First-principles data

formula	space group	system	measured	functional	atomic volume [Å³ per atom]
C₂Y₃	R3̄m	at a pressure of 1.5 GPa	-	PET-OMAD-S (machine-learned potential)	20
CoPd₂Si₄Ti₂	P3̄m1	+1.6% uniaxial strain parallel to [112̄0]	-	HISS	15
Co₂GeSiZr	I4mm	-	-	PET-OMat-S (machine-learned potential)	14
Au₅Mn	Pmmn	ε_biax = -2.4% in the (100) plane	-	SevenNet-0 (machine-learned potential)	17
C₂Cl₄N₃P	Cmcm	ε_biax = +1% in the (001) plane	-	r2SCAN+D3(BJ)	20
B₂GaO₆Y	R3̄	-	-	r2SCAN	10
BaAu2	P6/mmm	-	volume 27.44 Å³/atom (diffraction)	PET-OMat-S (machine-learned potential)	29
CoNb₇	Im3̄m	-	-	PBEsol	17
orthorhombic perovskite KNbO₃	-	-	volume 12.94 Å³/atom (diffraction)	MACE-MPA-0 (machine-learned potential)	14
BrLiO₂	Cmcm	-	-	r2SCAN+D3(BJ)	14
MgHg2Be2Se5	I-4m2	-	-	PET-OMat-S (machine-learned potential)	24
Be₄CdS₃Te₂	Imm2	-	-	PBEsol	19
Cu₃Sn	P6₃/mmc	ε_biax = -1.2% in the (112̄0) plane	unstrained Cu3Sn (Cmcm): volume 14.29 Å³/atom (293 K, diffraction)	PBEsol	14
GeO₈Sn₃	Immm	ε_biax = -0.8% in the (001) plane	-	PBEsol	11
NaLa2Se3	P-3m1	-	-	vdW-DF3-opt2	28
Mo₃Ti₄	Cm	ε_biax = +2% in the (010) plane	-	HSE06	16
LiNbO3-type ZnTiO3	R3c	-	-	PET-OMAD-S (machine-learned potential)	10
CoRh3Bi4P4	P1	-1% biaxial strain in the (100) plane	-	PBEsol	19
rhombohedral S	R3̄	-	volume 24.10 Å³/atom (diffraction)	optPBE-vdW	25
C₆H₅FN₂	P1̄	-	-	r2SCAN+D3(BJ)	10
C₁₈H₄Cl₄As₄S₄	P1̄	-	-	HSE06+D3(BJ)	16
CuIn₂Ni₂	P3̄m1	-	-	PBEsol	16
Co₂FeMnPd₈	P3̄1m	-	-	PBEsol	14
Ce2O2S	P-3m1	-	-	SevenNet-l3i5 (machine-learned potential)	18